DFT results

Sn8AuPt, (010)-oriented slab, slab thickness of about 12 Å, indexed in the ordered cell, Sn atoms nearest the surface replaced with Pb | DFT-HSE06 | computed band gap: 0.00 eV
tetragonal Co2SrAs2 (101) surface in #139, thickness t = 7.4 Å | DFT-PBEsol | E_surf: 1.04 J/m2
rhombohedral PbBeAsP in #160 | DFT-PBEsol | cell volume per atom: 21.9 A^3/atom
trigonal ordered Ta1.5Nb1.5CB2 in #164, substitutional oxygen on the carbon site, 1 of 6 replaced | DFT-PBEsol | density of states within about 0.4 eV of the Fermi energy: 0.278 states/eV per atom
orthorhombic FeB (001) surface in #62, thickness t = 7.9 Å | DFT-PBEsol | net magnetization: 0.80 Bohr magnetons per atom
monoclinic Sn2Sb2SeTe4 (010) surface in #8, thickness t = 9.1 Å | PET-MAD-S 1.6 (machine-learned potential) | E_surf: 0.21 J/m2
K, (110)-oriented slab, approx. thickness 11 Å, Pb instead of the outermost K | DFT-PBE | computed band gap: 0.00 eV
bronze-phase TiO2 (001) surface, thickness t = 12.7 Å | DFT-PBE | CBM depth below vacuum: 4.40 eV; vs experiment: TiO2 (phase not stated): electron affinity = 4.2 eV (approximate, solar cell photoanode)
CuPt-ordered In0.5Ga0.5Sb in #160, neutral antimony on the gallium site, simulation box of 28 atoms | DFT-PBEsol | mean radial shift ⟨Δr⟩ of the defect's first neighbours (negative if inward): 0.253 Å | maximum change in position of a host atom: 0.327 Å
trigonal Al10MoTi in #149, neutral aluminum vacancy (site 3 of 5), 36-site supercell, all Δμ = 0 relative to the elemental phases | DFT-PBEsol (remark: doubtful: it includes the strain energy of another functional's geometry) | defect formation enthalpy ΔHf: 2.23 eV
TlGa3Ge4Te4 in Cm | PET-OMat-S+D3(BJ) (machine-learned potential) | shear modulus (VRH average): 20.04 GPa | VRH Young's modulus: 49.67 GPa
GeBrI in P3m1, sheet, 1 layer | HSE06@PBE (remark: doubtful) | ionization energy: 6.46 eV
rhombohedral AlGaO3 (11-20) surface in #161, thickness t = 7.3 Å | vdW-DF | ionization energy: 7.15 eV
rhombohedral ordered GaTe0.5Se0.5 in #160, isolated sheet, layer count 2 | HSE06@PBE (remark: doubtful) | CBM depth below vacuum: 4.27 eV
orthorhombic PtSi (010) surface in #62, thickness t = 9.1 Å | PW91 (remark: doubtful: it includes the strain energy of another functional's geometry) | E_surf: 1.48 J/m2
chalcopyrite InCuSe2 (110) surface, thickness t = 6.2 Å | DFT-PBEsol | ionization energy: 5.21 eV; vs experiment: InCuSe2 (I-42d): ionisation energy = 5.65 eV (single crystal, (011) face, photoelectron spectroscopy)
Al3Nb, (100)-oriented slab, approx. thickness 8 Å, W instead of the outermost Al | DFT-PBEsol | mean distance to the closest neighbouring atom: 2.691 Å | thickness between the outermost atoms: 6.093 Å | substituent–host NN distance in the slab: 2.709 Å
orthorhombic C in #69 | r²SCAN+rVV10 | cell parameter a: 2.455 Å | lattice parameter b: 4.252 Å | lattice parameter c: 6.747 Å | theoretical density: 2.265 g/cm3 | mean distance to the closest neighbouring atom: 1.417 Å | mean interlayer spacing ⟨d⟩: 3.374 Å; vs experiment: a = 2.456, b = 4.254, c = 6.696 Å (diffraction, on the paper's own axes); C (phase not stated): density = 2250 kg/m³ (293 K, not diamond)
tetragonal NbN in #109 | rSCAN | cell volume per atom: 11.1 A^3/atom; vs experiment: NbN (Fm-3m): volume = 10.52 Å³/atom (diffraction)
rhombohedral AuAg in #166 | DFT-PBEsol | cell parameter a: 2.875 Å | lattice parameter c: 14.09 Å
orthorhombic TaZrC2 in #25, neutral carbon vacancy (site 3 of 6), simulation box of 24 atoms | DFT-PBEsol | density of states within about 0.4 eV of the Fermi energy: 0.284 states/eV per atom
RuCoNi in P3m1 | vdW-DF-cx (remark: doubtful: it includes the strain energy of another functional's geometry) | enthalpy of formation: 0.16 eV atom⁻¹
orthorhombic InAlScYN4 in #25 | DFT-PBEsol | average distance from Al to its 6 nearest neighbors: 2.245 Å
KLaTi2O6 in I-42m, (100) surface, 10.9 Å film | PBE0 | CBM depth below vacuum: 2.86 eV
trigonal MoW2O9 in #164 | DFT-PBEsol (remark: doubtful: the gap is so narrow that the bands may be inverted) | harmonic average of the effective mass of holes over crystal directions: 1.682 m_0
GeSe, substitutional sulfur on the selenium site in a sheet, 1 of 18 replaced | DFT-PBE | CBM depth below vacuum: 3.37 eV
t-Se, bismuth on a lattice site, 1 of 27 replaced | DFT-PBEsol | cell parameter a: 4.068 Å | lattice parameter c: 5.162 Å | mean distance between the dopant and its 2 nearest neighbours: 2.748 Å | ΔV/V (per-atom volumes): 2.449 %
rhombohedral SnPbTe2 (11-20) surface in #166, thickness t = 8.9 Å | DFT-PBE | ionization energy: 4.46 eV
cubic W3Nb in #225 | DFT-PBE | cell volume per atom: 16.5 A^3/atom
monoclinic ordered W0.5Mo0.5SSe in #6 | PET-MAD-S 1.6+D3(BJ) (machine-learned potential) | cell volume per atom: 19.1 A^3/atom
tetragonal TaK3O8 in #121, substitutional hafnium on the tantalum site, 1 of 4 replaced | AM05 | net magnetic moment of the simulation cell (spin only): 1 μB | largest single-site spin moment (m_max): 0.100 μB
cubic AlN in #225 | PET-MAD-S 1.6 (machine-learned potential) | cell volume per atom: 8.2 A^3/atom; vs experiment: AlN (P63mc): volume = 10.43 Å³/atom (diffraction)